DFT results

compound & space group & observed & functional & volume [Å³/atom] \\
\hline
Cu2Mg & P63/mmc & Cu2Mg (Fd-3m): volume 14.42 Å³/atom (diffraction) & r2SCAN & 14.0 \\
MgCa2Na4Si2N6 & C2/m & - & r2SCAN & 12.7 \\